DFT results

Q: What does r²SCAN+U+rVV10 give for delafossite CuScO2 [R-3m]?
A: The formation energy is -2.67 eV per atom.

Q: What does r²SCAN+rVV10 give for Ba4ZnGaN4 [I41/amd]?
A: The calculated energy gap is 0.00 eV.

Task: estimate the Boltzmann equation in r²SCAN result for AgScV2Te4 [#10] (remark: without scattering by spins).
Answer: ratio of maximum to minimum directional lattice thermal conductivity at 300 K from the Boltzmann transport equation with the r2SCAN functional 1.48, minimum principal component of κph(300 K) from the BTE at the r²SCAN level 0.76 W m-1 K-1 and directionally averaged lattice thermal conductivity κL at 300 K from the r2SCAN phonon BTE 0.94 W m-1 K-1

Task: estimate the r²SCANh result for double perovskite tricalcium tungstate.
Answer: calculated Eg (direct) 4.73 eV, calculated band gap in the presence of spin-orbit coupling 4.44 eV, density 5.20 g/cc and E_compound − E_competing phases 8 meV/atom
In the lab, Ca3WO6 (P21/c) shows a band gap of 3.6 eV (powder, diffuse reflectance).

Q: What does r²SCAN+U give for Pb3Cu2O4 [P4/mnc]?
A: The formation energy is -1.03 eV per atom.

Task: estimate the DFT (r2SCAN) result for Co15Al13 [#148] (remark: the magnetic order is undecided).
Answer: highest magnetic moment on any atom 2.23 μ_B, saturation magnetic polarisation Js 0.00 T, modulus of the electron spin polarization P(EF) 0.00 % and energy change from FM to the most stable non-FM ordering -4 meV per magnetic atom

Q: What does DFT (r2SCAN) give for a (100) slab of SrCa2PbSe4 [#123]?
A: The surface energy γ is 0.36 J/m^2.

Task: estimate the r²SCAN, from the optical spectrum result for Zr2S [P63/mmc].
Answer: conduction-electron plasma energy 2.72 eV

Task: estimate the r²SCAN+U result for BaCu2O4 [#88].
Answer: net magnetic moment μ 0.00 μB per atom

Task: estimate the HSEsol result for HgCdSeS [#160].
Answer: calculated energy gap 0.60 eV

Task: estimate the hybrid DFT (HSE06) result for Ba2InO3F [#129].
Answer: calculated energy gap 3.62 eV
In the lab, Ba2InO3F (P4/nmm) shows a band gap of 4.28 eV (powder, diffuse reflectance).

Task: estimate the r²SCAN+rVV10 result for a (010) slab of ordered CdSb0.25P0.75 [#7].
Answer: surface energy γ 0.70 J/m^2

Q: What does Boltzmann equation in PET-OMat, on a structure that the potential relaxed and DFT didn't give for CuBeO2 [#115] (temperature: 300)?
A: The average κL at 300 K (MLIP, BTE) is 30.58 W m-1 K-1, the highest principal lattice thermal conductivity at 300 K from the Peierls–Boltzmann equation with a machine-learned force field is 36.58 W m-1 K-1, the LTC in the most thermally resistive direction at 300 K from the phonon Boltzmann equation with MLIP force constants is 18.58 W m-1 K-1, the κL anisotropy (max/min) at 300 K from the phonon BTE with an ML potential is 1.97, the κL,avg (300 K, isotopically pure, BTE, MLIP) is 31.36 W m-1 K-1 and the average phonon linewidth-to-frequency ratio at 300 K from the Boltzmann transport equation with a machine-learned interatomic potential is 0.80 %.

Task: estimate the DFT (r2SCAN) result for ZnSi8P [#164].
Answer: net magnetic moment μ 0.00 μB per atom

Task: estimate the linear response in r²SCAN result for cubic Laves phase LaRh2.
Answer: EPC constant λ 0.31

Task: estimate the phonons at Γ and the response to a field (r²SCAN) result for CuGa3P2Se2 [P-4m2].
Answer: εs (AMSET input) 11.6 and effective polar optical phonon energy 37 meV

Q: What does hybrid DFT (HSE06) give for BiAsO4 [C2/c]?
A: The calculated energy gap is 3.97 eV.

Q: What does DFT (r2SCAN) give for a (112) slab of Pd3S [#63]?
A: The work function Φ is 5.16 eV.

Q: What does DFT (r2SCAN) give for the (111) surface of FeCoNi2 [P42/mmc]?
A: The surface energy γ is 2.61 J/m^2.

Q: What does r²SCAN0 give for Y2W3O12 [Pba2]?
A: The average volume per atom is 16.6 Å³/atom.

Q: What does r²SCANh give for Cs2Lu4Ga4Hf4O21 [#143]?
A: The total (electronic + ionic) dielectric constant is 13.8.

Q: What does HSE06+D3 give for ordered Cd0.5Zn0.5S [#160]?
A: The calculated energy gap is 2.52 eV.

Q: What does r²SCAN+rVV10 give for Ga3Ir4As3Se6 [R-3]?
A: The bulk elastic modulus is 121 GPa.

Q: What does DFT (r2SCAN) give for KLi2As [#59]?
A: The bulk elastic modulus is 22 GPa.